Computed values

* trigonal WHfN2 [P-3m1]: DFT (PBE) volume 11 Å³ per atom
* tetragonal arsenic pentafluoride [I4/m], P = 0.5 GPa: PBE+D3(BJ) volume 13 Å³ per atom [measured: AsF5 (P63/mmc) at ambient pressure: volume = 15.42 Å³/atom (diffraction)]
* hexagonal PtSc5Sb3 [P63/mcm], -1.5% isotropic strain within the (0001) plane: DFT (PBE) volume 22 Å³ per atom
* cubic Sn3SiC4 [P-43m], -0.8% isotropic strain within the (001) plane: DFT (LDA) volume 14 Å³ per atom
* tetragonal Fe2LiNaP2 [P4mm]: DFT (PBEsol) volume 15 Å³ per atom
* rhombohedral GaCu2Sr [R-3m], uniaxial [0001] strain of +0.5%: DFT (PBEsol) volume 20 Å³ per atom [measured: unstrained GaCu2Sr (R-3m): volume = 20.96 Å³/atom (diffraction)]
* rock-salt titanium carbide [Fm-3m], P = 4 GPa: PET-OMat-S (machine-learned potential) volume 10 Å³ per atom [measured: TiC (Fm-3m) at ambient pressure: volume = 10.13 Å³/atom (diffraction)]
* orthorhombic AlGaBiInSb4 [Ama2]: PET-OMAD-S (machine-learned potential) volume 33 Å³ per atom